Computed values

| crystal | space group | system | theory | remark | result | experimental value |
|---|---|---|---|---|---|---|
| GaZn2Ag | R3m | [1-100], [11-20] shear strain component = +3.38% | PET-MAD-S 1.6 (machine-learned potential) | - | E_strain 0.857 meV atom⁻¹; shear stress component 0.502 GPa | - |
| delafossite AlAgO2 | R-3m | - | HSE06 | - | theoretical minimum vertical band gap 4.185 eV | - |
| PdCoHf2Ge2 | P3m1 | - | r2SCAN | - | ρ(300 K) 73.7 μΩ cm | - |
| Ga2ZnTa | P4/mmm | - | r2SCAN | - | ρph(300 K) in the ab plane 22.52 μΩ cm; 300 K lattice-scattering resistivity along c 21.27 μΩ cm; λ 0.871; electron mean free path at 300 K 4.556 nm | - |
| Zn2Hg5S7 | I-4m2 | - | r²SCANh | - | theoretical minimum vertical band gap 0.892 eV | - |
| GaCd2CuSe4 | I-42m | - | HSE06 | - | volume 25.5 Å^3/atom | - |
| Ba4SbBiO | I4mm | - | PET-OMAD-S (machine-learned potential) | - | softest optical mode frequency at q = 0 (negative if unstable) 42.90 cm-1; average κL at 300 K 0.949 W/m·K; κL perpendicular to c at 300 K 1.071 W/m·K; c-axis lattice thermal conductivity at 300 K 0.705 W/m·K; direction-averaged lattice contribution to the thermal conductivity at 300 K with every element isotopically pure 0.950 W/m·K | - |
| MnTi2B6 | R-3m | - | SCAN | - | magnetization M 0.34 μB per atom | - |
| TiIrPt | P63/mmc | - | PET-OMAD-S (machine-learned potential) | - | E_f -0.79 eV per atom | - |
| ordered W0.375Mo0.625 | P4/mmm | - | MACE-MPA-0 (machine-learned potential) | - | softest optical mode frequency at q = 0 (negative if unstable) 69.01 cm-1 | - |
| Al3NiAg2 | P4/mmm | - | HSE12s | - | DOS near EF (about ±0.2 eV) 0.246 states/eV per atom; Voigt–Reuss–Hill shear modulus 40.18 GPa; VRH-averaged elastic modulus E 106.7 GPa; C11 182.9 GPa; C12 71.19 GPa; C13 82.35 GPa | - |
| Zn4HfAg | P6/mmm | in the MgHfZn4 lattice | r2SCAN | - | DOS near EF (about ±0.2 eV) 0.379 states/eV per atom; direction-averaged Drude plasma frequency 5.689 eV; unscreened plasma energy in the basal plane 5.144 eV; c-axis Drude plasma frequency 6.646 eV; orientationally averaged ρλ figure of merit 11.84 10⁻¹⁶ Ω m²; basal-plane ρλ 13.83 10⁻¹⁶ Ω m² | - |
| NiInSb | F-43m | - | r2SCAN | - | a-axis lattice constant 6.218 Å; crystal density 8.159 g cm⁻³; average nearest-neighbor distance ⟨dNN⟩ 2.692 Å | - |
| Lu2PtAg | P4/mmm | - | PBEsol | - | E_f -0.79 eV per atom | - |
| ScLiCs2Cl6 | P-3m1 | in the Cs2LiAlCl6 lattice | PBEsol | without LO-TO splitting | top zone-centre optical mode 422 cm-1 | - |
| Bi2Fe | Pnnm | - | HSE06 | doubtful: the cell isn't fully relaxed; without LO-TO splitting | top zone-centre optical mode 200 cm-1 | - |
| SnIn2STe2 | P3m1 | - | r²SCAN+rVV10 | - | DOS near EF (about ±0.2 eV) 0.263 states/eV per atom | - |
| RhBa4AsBrCl | P2/m | - | PBEsol | doubtful | low-frequency dielectric constant 22.1 | - |
| Li2H6SO3 | Amm2 | - | RPA@r²SCAN | doubtful: the cell and its end members may not have kept one structure | energy of mixing ΔE_mix (reference states: LiH3O2 and LiH3S2, both in space group C2/m) 24.48 meV atom⁻¹ | - |
| Pb3Zn3Te5Se | Cm | - | optB88-vdW | - | average electron effective mass 0.20 m0 | - |
| Mg2Y2Cu2AsP3 | Cm | - | PBEsol | - | K0 83 GPa | - |
| AlLaCO | R-3m | - | PBEsol | - | C13 100.5 GPa; C33 224.6 GPa; C44 95.02 GPa; Poisson's ratio from the Hill-averaged bulk and shear moduli 0.265; longitudinal wave speed cL in a polycrystal 6.729 km/s; speed of sound (shear waves, polycrystal) 3.808 km/s | - |
| Bi2O2Se | I4/mmm | - | PBEsol | - | volume 18.2 Å^3/atom | volume = 18.49 Å³/atom (diffraction) |
| ordered In0.5Al0.5P0.5As0.5 | Pmm2 | - | AK13 | - | theoretical minimum vertical band gap 2.200 eV | - |
| Cu2BeGeTeSe3 | P1 | - | PET-OMat-S (machine-learned potential) | - | E_f -0.31 eV per atom | - |
| CdSrNa2Cl6 | Fm-3m | - | r2SCAN | - | volume 31.3 Å^3/atom | - |
| IrKSe2 | R-3m | - | LDA | - | average electron effective mass 0.29 m0 | - |
| ordered Sc0.6Ga0.4N | R-3m | - | BLYP | doubtful: it includes the strain energy of another functional's geometry | E_f -1.26 eV per atom | - |
| CsYS2 | R3m | - | HSE06 | - | volume 29.1 Å^3/atom | - |
| Ga3AlPSb3 | Amm2 | - | HISS | - | average electron effective mass 0.08 m0 | - |
| AgCuTi4Zr2N2 | I4/mmm | - | HSE06 | - | DOS near EF (about ±0.4 eV) 0.485 states/eV per atom; Voigt–Reuss–Hill shear modulus 105.9 GPa; VRH-averaged elastic modulus E 264.2 GPa; ω_max(Γ) of the simulation cell 652.1 cm-1; Poisson's ratio from the Hill-averaged bulk and shear moduli 0.248; longitudinal wave speed cL in a polycrystal 7.025 km/s | - |
| NaGeAs | R3m | - | N12 | - | C13 14.48 GPa; C33 52.47 GPa; C44 15.14 GPa; Poisson's ratio from the Hill-averaged bulk and shear moduli 0.223; longitudinal wave speed cL in a polycrystal 4.051 km/s; speed of sound (shear waves, polycrystal) 2.419 km/s | - |